* hcp Mg (P63/mmc), (10-10) biaxial strain, ε = -1.5%: GGA-PBEsol c 5.015 Å, crystal density 1.843 g/cm³, mean nearest-neighbour (NN) spacing 3.104 Å, min. Mg–1NN distance 3.104 Å, longest center-to-vertex distance in the Mg coordination polyhedron 3.194 Å, out-of-plane strain ε⊥ for the (10-10) orientation 0.820 % [observed: unstrained Mg (hcp, P63/mmc): a = 3.209, c = 5.209 Å (300 K); unstrained Mg (hex, P63/mmc): density 1.74 g/cm³]
* Ni3Pd2PtSi3 (Pm): MACE-MPA-0 (machine-learned potential) E_f -0.57 eV atom⁻¹
* GaAlPSb (I-4m2): r²SCAN cell volume per atom 24.5 Å^3/atom
* BiO6Pb2Y (Fm-3m): SevenNet-l3i5 (machine-learned potential) lowest optical-branch frequency at the BZ center (negative for an imaginary mode) -206.7 1/cm
* AlMgO4Sc (R3m), under uniaxial strain of +1.6% in the [11-20] direction, other dimensions fixed: rigid-ion Morse (force field) elastic strain energy 2.333 meV per atom, uniaxial stress σ (positive in tension) 4.243 GPa
* ramsdellite MnO2 (Pnma), -3% biaxial strain in the (001) plane: GGA-PBE cell volume per atom 10.0 Å^3/atom [observed: unstrained MnO2 (Pnma): volume 9.85 Å³/atom (diffraction)]
* Hf2N3Ti (P-3m1), (0001) biaxial strain, ε = +4.5%: GGA-PBE cell volume per atom 11.7 Å^3/atom
* Co4Ni2Ru (Cm), under biaxial strain of +1.6% in the (010) plane, other dimensions fixed: GGA-PBEsol magnetic moment 1.10 μB per atom
* ordered W0.5Mo0.5S2, 2D form, in-plane uniaxial ε = +1.5%, ⊥ shortest lattice translation: GGA-PBEsol (remark: doubtful) electron work function 5.67 eV
* Na2NiO4Ti (P2/m): HSE calculated energy band gap 2.89 eV
* MnZn (Pm-3m): r²SCAN density of states N(E) averaged over approximately EF ± 0.2 eV 0.502 states/eV per atom, mean Fermi velocity ⟨vF⟩ 6.195 10⁵ m/s, spin polarisation near the Fermi level -42.41 %, largest local magnetic moment (spin contribution) 3.812 Bohr magnetons [observed: Mn0.50Zn0.50 (alloy, β1, CsCl type, Pm-3m): ordered moment 3.4 μB (for Mn, canted, total Mn moment, neutron diffraction)]
* C9Ge2Sn3 (R3m): GGA-PBE crystal density 5.938 g/cm³, mean nearest-neighbour (NN) spacing 1.821 Å, lattice parameter along the a axis 3.022 Å, c 64.66 Å, average C-site bond length (4 nearest neighbors) 1.833 Å
* MnP-type NiSi (Pnma), at 5 GPa: GGA-PBEsol cell volume per atom 11.5 Å^3/atom [observed: NiSi (Pnma) at ambient pressure: volume 12.10 Å³/atom (diffraction)]
* Fe2Pt3PdNi2 (Pmm2): EAM (force field) (remark: without LO-TO splitting) top zone-centre optical mode 251 1/cm
* SiC (Pmma): r2SCAN+D4 cell volume per atom 10.5 Å^3/atom [observed: SiC (R3m): volume 10.34 Å³/atom (diffraction)]
* Ba2O6TiZr (Pmm2), (001) biaxial strain, ε = -2%: SevenNet-0+D3(BJ) (machine-learned potential) elastic strain energy 11.14 meV per atom, mean in-plane stress (negative in compression) -6.230 GPa
* Sc2Ge2Te5 (P-3m1): DFT-LDA calculated energy band gap 0.49 eV
* wurtzite InSb (P63mc), +1.2% [11-20] uniaxial strain: PET-OMat-S (machine-learned potential) elastic strain energy 0.773 meV per atom, uniaxial stress σ (positive in tension) 0.574 GPa
* marcasite-type RuAs2 (Pnnm): GW (G₀W₀@PBE) calculated energy band gap 0.81 eV [observed: band gap 0.69 eV (powder, temperature-dependent resistivity)]
* theta-CFe3: r²SCAN density of states N(E) averaged over approximately EF ± 0.4 eV 0.586 states/eV per atom, spin polarisation near the Fermi level -40.26 %, largest local magnetic moment (spin contribution) 2.532 Bohr magnetons
* Co6MoTi (P-6m2): optB86b-vdW calculated energy band gap 0.00 eV
* wurtzite GaAs (P63mc): GGA-PBE E_f -0.34 eV atom⁻¹ [observed: GaAs (F-43m): formation enthalpy -17 kcal/mol (298 K)]
* PbSnBi2 (R3m), at 4 GPa: GGA-PBE density of states N(E) averaged over approximately EF ± 0.2 eV 0.493 states/eV per atom, mean Fermi velocity ⟨vF⟩ 10.37 10⁵ m/s
* Al2NbO8Ta (I-4m2): DFT-LDA calculated energy band gap 3.34 eV
* BaCaO6Ti2 (P4/mmm), (001) biaxial strain, ε = +3%: GGA-PBE calculated lowest direct bandgap 2.015 eV
* CaSnO2 (P4mm): r²SCAN calculated energy band gap 1.99 eV
* Cd5Mg3S7Se (R3m): LAK electron band mass 0.24 m_0
* ZnSnCTe (I212121): WC (remark: doubtful: it includes the strain energy of another functional's geometry) E_f 0.52 eV atom⁻¹
* AlCZr2 MAX phase, at 3 GPa: GGA-PBE density of states N(E) averaged over approximately EF ± 0.2 eV 0.340 states/eV per atom
* Ta4VN5 (P-6m2), +1.6% biaxial strain in the (0001) plane: r²SCAN density of states N(E) averaged over approximately EF ± 0.2 eV 0.055 states/eV per atom, elastic strain energy 13.04 meV per atom, mean in-plane stress (negative in compression) 12.29 GPa
* AlInP6Sc2Y2 (P2/m): MACE-MPA-0 (machine-learned potential) (remark: without LO-TO splitting) top zone-centre optical mode 328 1/cm
* WMo2 (P-3m1), +1.2% biaxial strain in the (0001) plane: PET-OMat-S (machine-learned potential) lowest optical-branch frequency at the BZ center (negative for an imaginary mode) 167.7 1/cm